First-principles data

compound; space group; case; method; atomic volume [Å³ per atom]; experiment
Cu2InAlO4; C2/m; -; r2SCAN; 11.8; -
Hg2SSe; P-4m2; -; HSE06; 27.8; -
Hf2Zn2Sn; Cmmm; -; vdW-DF3-opt1; 18.0; -
CdCN2; R-3m; -; r2SCAN+D3(BJ); 13.1; volume = 13.10 Å³/atom (diffraction)
CaIn2PbBr6; R3; -; PBEsol; 35.5; -
Sn4Ge7Si; P3m1; -2% equibiaxial strain in (0001); GFN1-xTB (tight binding); 26.0; -
Zr2Ta2Rh; I4/mmm; -; r2SCAN; 18.7; -
Lu4O; Pm-3m; -; r2SCAN+rVV10; 21.9; -
PdCuMg2; P4/mmm; -; rev-vdW-DF2; 16.1; -
Tl2SnTe; I-42d; -; LDA; 37.0; -
W2AlC; P63/mmc; -; TM; 13.0; -
ZrMnCoGe; F-43m; -1.5% biaxial strain in the (001) plane; SevenNet-0 (machine-learned potential); 14.3; -
Al5N2P2As; Imm2; -; LDA; 15.6; -
Li2CdBr4; P-42m; -; r2SCAN; 29.1; -
CaZrHf2O7; C2; +2% equibiaxial strain in (001); PBEsol; 15.6; -
Ba2Ag2SO3; Fmmm; -; HSEsol; 18.6; -
K4H2ClBr; P2/m; -1.5% equibiaxial strain in (001); PBEsol; 27.2; -
AlBrI2; P-1; -; rVV10; 38.0; -
InAlGa2Se6; Cm; -; LDA; 22.8; -
Ga3AlP4; R3m; -0.8% uniaxial strain along [0001]; PBEsol; 20.1; -
Cu3Au-type HfPt3; -; -; LAK; 16.6; HfPt3 (P63/mmc): volume = 15.83 Å³/atom (diffraction)
Sc2GaAl; Fm-3m; -; LDA; 17.8; -
sphalerite-type CdSe; -; -; MACE-MPA-0+D3(BJ) (machine-learned potential); 28.9; CdSe (P63mc): volume = 28.05 Å³/atom (diffraction)
Ge9Si; I-4; -; GFN1-xTB (tight binding); 24.1; -
WSi2C3; Imm2; -; r2SCAN; 11.2; -
Ba2Ca4P2SbAs; I4mm; -; LDA; 34.8; -
HfCoNiSi3; R3m; under an applied pressure of 2 GPa; r2SCAN; 14.3; -
Ti2Al3; Fdd2; -; PET-OMAD-S (machine-learned potential); 15.9; -
Li2Nb2Se3O; P3m1; -; LDA; 15.1; -
ScAgS2; P3m1; -; HISS+SOC; 21.0; -
Hg2Ga2Se3Te; R3m; -; rVV10; 30.5; -
TiMnIrSn; F-43m; -; r2SCAN; 14.9; -